Simulation summary

Crystal; Space group; System; Theory; Remark; Result; experimental value
trigonal InGa3TeSe3; P3m1, #156; bromine at the tellurium position, 1 in every 4, with -0.75% equibiaxial strain parallel to (0001) in the ordered crystal's frame; PBE+D3(BJ); -; "lattice constant a 3.883 Å; lattice constant c 16.41 Å; mean distance from the doped site to its 3 nearest neighbours 2.658 Å; change in volume per atom -0.588 %"; -
trigonal ordered Si0.5Ge0.5; P-3m1, #164; ε_biaxial = -1.2%, strain plane (0001); DFT-PBEsol; -; "lattice constant a 3.869 Å; lattice constant c 12.97 Å"; -
monoclinic ordered Ge0.5Si4.5C; Pm, #6; phosphorus at the silicon position (site 3 of 9), 1 out of 18; DFT-PBEsol; -; "lattice constant a 6.209 Å; lattice constant b 3.660 Å; lattice constant c 8.723 Å; mean distance from the doped site to its 2 nearest neighbours 2.092 Å; change in volume per atom 1.422 %"; -
C15 YRh2; -; -; DFT-PBEsol; -; lattice constant a 7.446 Å; a = 7.488 Å (diffraction)
cubic Sr3CdF8; Pm-3m, #221; -; DFT-PBE; -; lattice constant a 5.766 Å; -
Ca6AuMg; C2/m; -; DFT-PBE; -; "lattice constant a 12.45 Å; lattice constant b 5.812 Å; lattice constant c 8.136 Å; density 2.752 g/cm³; mean distance to the nearest neighbour 3.184 Å; β of the conventional cell 108.8 °"; -
orthorhombic ordered Hf0.5Ti0.5N; Pmmm, #47; sulfur at the nitrogen position (next to 2 Hf and 4 Ti), +0.5% equibiaxial strain in (100) ∥ cubic {110}, replacing 1 in every 16; DFT-PBEsol; -; "lattice constant a 3.128 Å; lattice constant b 3.111 Å; lattice constant c 4.389 Å; mean distance from the doped site to its 6 nearest neighbours 2.405 Å; change in volume per atom 1.505 %"; -
monoclinic Li3Mo2AlO6; C2/m, #12; -; DFT (LDA); -; "lattice constant a 10.13 Å; lattice constant b 2.772 Å; lattice constant c 8.185 Å; density 5.450 g/cm³; mean distance to the nearest neighbour 1.959 Å; β of the conventional cell 117.1 °"; -
CoFe; P3m1; -; DFT-PBEsol; -; "lattice constant a 2.456 Å; lattice constant c 12.15 Å"; -
2H-WS2; P63/mmc; -; r²SCAN+rVV10; -; "lattice constant a 3.173 Å; lattice constant c 12.48 Å; density 7.566 g/cm³; mean distance to the nearest neighbour 2.409 Å; mean spacing of the layers 6.240 Å"; a = 3.15, c = 12.3 Å (C7), density 7.5 g/cm³ (tungstenite, hexagonal, 283 K)
orthorhombic FeCoB; Fmmm, #69; zinc at the iron position, 1 out of 12; DFT-PBEsol; -; "lattice constant a 4.141 Å; lattice constant b 6.944 Å; lattice constant c 7.148 Å; mean distance from the doped site to its 15 nearest neighbours 2.483 Å; change in volume per atom 0.538 %"; -
orthorhombic PtSi; Pnma; -; DFT-PBEsol; -; "lattice constant a 5.579 Å; lattice constant b 3.603 Å; lattice constant c 5.908 Å; density 12.48 g/cm³; mean distance to the nearest neighbour 2.420 Å; shortest distance between two atoms 2.420 Å"; a = 5.93 Å (oP8, on the paper's own axes), density 12.394 g/cm³ (MnP type, X-ray density)
cristobalite-type boron arsenate; I-4, #82; -; DFT-PBEsol; -; "lattice constant a 4.523 Å; lattice constant c 6.809 Å; density 3.570 g/cm³; mean distance to the nearest neighbour 1.513 Å; shortest distance between two atoms 1.473 Å"; a = 4.459, c = 6.796 Å (tetragonal), density 3.64 g/cm³ (tetragonal, 298 K)
1T-rhodium ditelluride; P-3m1, #164; -; PBE+D3(BJ); -; "lattice constant a 3.908 Å; lattice constant c 5.286 Å"; a = 3.92 Å (CdI2 type, high-temperature phase)
orthorhombic ordered AlP0.75As0.25; Amm2, #38; mercury at the aluminum position (next to 1 As and 3 P), 1 out of 16; DFT-PBE; -; "lattice constant a 3.921 Å; lattice constant b 7.896 Å; lattice constant c 11.25 Å; mean distance from the doped site to its 4 nearest neighbours 2.576 Å; change in volume per atom 1.246 %"; -
GeSi2N4; Pm; O substituting for N (site 2 of 8), 1 in 16; DFT-PBEsol; -; "lattice constant a 7.728 Å; lattice constant b 2.977 Å; lattice constant c 7.986 Å; mean distance from the doped site to its 3 nearest neighbours 1.875 Å; change in volume per atom 0.807 %"; -
ilmenite-type MnNiO3; R-3; -; DFT-PBE; not the ground state; "lattice constant a 4.959 Å; lattice constant c 13.66 Å; density 5.533 g/cm³; mean distance to the nearest neighbour 1.936 Å; mean distance from Ni to its 6 nearest neighbours 2.059 Å"; a = 4.905 Å (ilmenite, 298 K)
orthorhombic BaSrTi2O6 (BST50); Pmm2, #25; -; DFT-PBEsol; -; "lattice constant a 3.922 Å; lattice constant b 5.583 Å; lattice constant c 5.594 Å; density 5.648 g/cm³; mean distance to the nearest neighbour 2.068 Å; mean distance from Ti to its 6 nearest neighbours 1.973 Å"; -
rhombohedral AlP (aluminum phosphide); R-3m, #166; -; DFT-PBE; -; "lattice constant a 3.885 Å; lattice constant c 19.76 Å; density 2.235 g/cm³; mean distance to the nearest neighbour 2.323 Å; shortest distance between two atoms 2.242 Å"; AlP (cubic, F-43m): density 2.4 g/cm³ (300 K)
MgZnTe2; P-4m2; -; DFT-PBE; -; "lattice constant a 4.472 Å; lattice constant c 6.394 Å"; -
trigonal BaSn2; P-3m1, #164; cesium at the barium position, doped with 25% cesium; DFT-PBEsol; -; "lattice constant a 4.668 Å; lattice constant c 5.639 Å; mean distance from the doped site to its 6 nearest neighbours 3.549 Å; change in volume per atom 3.436 %"; -
In6Ga6TeS2Se9; P31m; Sb substituting for Se (site 1 of 4), 1 in 9; PBE+D3(BJ); -; "lattice constant a 6.796 Å; lattice constant c 16.43 Å; mean distance from the doped site to its 3 nearest neighbours 2.765 Å; change in volume per atom 0.909 %"; -
TiNbN2; Pmm2; Ta substituting for Nb, 1 in 8; DFT-PBE; -; "lattice constant a 2.795 Å; lattice constant b 2.929 Å; lattice constant c 5.080 Å; mean distance from the doped site to its 6 nearest neighbours 2.195 Å; change in volume per atom 0.038 %"; -
CdZnO2; P-4m2; under -2.4% of biaxial strain in the (001) plane (on the ordered crystal's own axes); DFT-PBEsol; -; "lattice constant a 3.285 Å; lattice constant c 5.083 Å"; -